DFT results

Tl2Pb6Sb4Te7 (R-3m), no spin by r²SCAN+rVV10 → volume per atom 33.3 Å3/atom
Cs3AsO4 (Pmmn) by DFT-PBE → volume per atom 24.7 Å3/atom; vs experiment: Cs3AsO4 (Pnma): volume 23.30 Å³/atom (diffraction)
HgPb3Br6 (P21/m) by DFT-r2SCAN → volume per atom 33.4 Å3/atom
Fe5O3Cl9 (Amm2) by r²SCAN+U+rVV10 → volume per atom 19.9 Å3/atom